DFT results

Calculations on HfO2: polar orthorhombic HfO2 with 2 Si and 2 H added, and 2 Hf removed, structure 810632 with our DFT code (PBEsol) yield an energy from the start of -2.16 eV.

Calculations on the (112) surface of GaZr2 (I4/mcm) with DFT-r2SCAN yield a work function of 3.53 eV.

Calculations on the (100) surface of ordered Hf0.5Zr0.5O2 (P2_1) with DFT-r2SCAN yield a surface energy of 2.01 J/m².

With DFT-r2SCAN, we obtain for F2STh (P2_1/m) a volume of 18.0 Å³ per atom.

In the lab, BaGaHSi (P3m1) shows a volume of 21.11 Å³/atom (diffraction). Calculations on BaGaHSi (P3m1) with r2SCAN+rVV10 yield a volume of 20.5 Å³ per atom.

When O6ThTi2 (C2/m) is measured, the formation enthalpy is -3095 kJ/mol (brannerite, drop solution calorimetry). With r2SCAN+rVV10, we obtain for brannerite-type O6ThTi2 an energy of formation of -3.66 eV per atom.

Calculations on the (11-23) surface of Po (Pm-3m) with r2SCAN+rVV10 yield a surface energy of 0.38 J/m².

Calculations on the (011) surface of Zr2GeAs3 (Pmc21) with RPBE yield an adsorption energy of H by RPBE of -0.48 eV.

With DFT-PBE, we obtain for the (01-12) surface of CuNiSb2 (P-3m1) (no spin) a work function of 4.52 eV.

Calculations on PtRh2Te2 (Cmcm) with DFT-r2SCAN yield a density of 11.71 g/cm³, a cohesive energy of 4.45 eV/atom and a states at Fermi level of 0.57 per eV per atom.

Calculations on the (001) surface of Cu2Se4ThTl2 (C2/m) with r2SCAN+rVV10 yield a semilocal ionisation energy of 3.88 eV and a semilocal electron affinity of 2.68 eV.

Calculations on ClINb (F-43m) with HSE06+D3 yield an energy of formation of -0.94 eV per atom.

Calculations on AlCo2GeLa2 (P4mm) with DFT-PBEsol yield a net moment of 0.00 μB per atom.

With DFT-r2SCAN, we obtain for CsH3Sr (Pm-3m) a volume of 23.0 Å³ per atom.

Calculations on As2SnSr (R-3m) with r2SCAN+rVV10 yield an energy of formation of -0.60 eV per atom.

With VASP (PBEsol), we obtain for the copper Σ5(310) tilt boundary with yttrium as a segregated impurity a boundary energy of -0.662 J/m², a segregation energy of -2.13 eV per solute, a segregation energy of the least bound solute of -2.13 eV and a boundary expansion of 1.35 Å.

Calculations on CuKS4Y2 (Cmcm) with r2SCAN+rVV10 yield a net moment of 0.00 μB per atom.

Calculations on TeClF5 (P1) with r2SCAN+rVV10 yield a net moment of 0.00 μB per atom.

With r2SCAN+rVV10, we obtain for CsPdSi (C2/m) a volume of 28.7 Å³ per atom.

Calculations on NaAgCrO5 (C2/c) with r2SCAN+U yield a net moment of 0.00 μB per atom.

With our DFT code (PBEsol), we obtain for SiC: 4H-SiC with 3 C removed, structure 30fa9c an energy from the start of -0.18 eV.

With DFT-PBE, we obtain for the (10-12) surface of AlB2-type BaGa2 (P6/mmm) a work function of 2.57 eV.

As measured, ClIn (P213) has a density of 4.2 g/cm³ and a cohesive energy of 2.95 eV per atom. With r2SCAN+rVV10, we obtain for ClIn (Cmcm) a density of 4.31 g/cm³, an energy above competing phases of 20 meV/atom and a cohesive energy of 2.97 eV/atom.

With PET-MAD corrected by r2SCAN, by classical dynamics, we obtain for LaTaO4 (I41/a) (element: O, temperature: 1200, vacancies: 2) an activation energy of O's diffusion with 2% of its sites empty, in dynamics under a potential corrected by DFT of 0.48 eV.

Calculations on α-NaMnO2 (C2/m) with r2SCAN+U yield a net moment of 0.00 μB per atom.

As measured, O2Ti (anatase, I41/amd) has an ionisation energy of 7.3 eV (valence band maximum relative to vacuum). As measured, O2Ti (phase not stated) has an electron affinity of 3.9 eV. Calculations on the (210) surface of O2Ti (P4/nmm) with r2SCAN+rVV10 yield a semilocal ionisation energy of 8.42 eV and a semilocal electron affinity of 6.72 eV.

With DFT-PBE, we obtain for BaPt (P-6m2) an energy of formation of -0.59 eV per atom.

With PBE+U, we obtain for Pt(100)|MgO|NiO|MgO at +0.6% strain a work function of 3.57 eV, an ordering energy of 92.7 meV and a work of separation of 0.720 J/m².

With DFT-r2SCAN, we obtain for Ac2AuSi (Amm2) a density of 9.30 g/cm³, an energy above competing phases of 39 meV/atom, a cohesive energy of 4.54 eV/atom and a states at Fermi level of 0.73 per eV per atom.

With VASP (RPBE), we obtain for the bimetallic Au-on-Pt(111) system at an imposed strain ε = +1% a lowest exchange energy with the second layer of 0.14 eV, a height of OH above the scaling line of 0.12 eV, an overpotential of oxygen reduction of 0.799 V and a dissolution potential of 1.59 V.

With DFT-r2SCAN, we obtain for Cd3GdLu2 (Cmcm) a density of 9.11 g/cm³, an energy above competing phases of 60 meV/atom, a cohesive energy of 2.92 eV/atom and a states at Fermi level of 0.61 per eV per atom.

Calculations on the (010) surface of nisbite (NiSb2) (no spin) with DFT-r2SCAN yield a work function of 4.63 eV.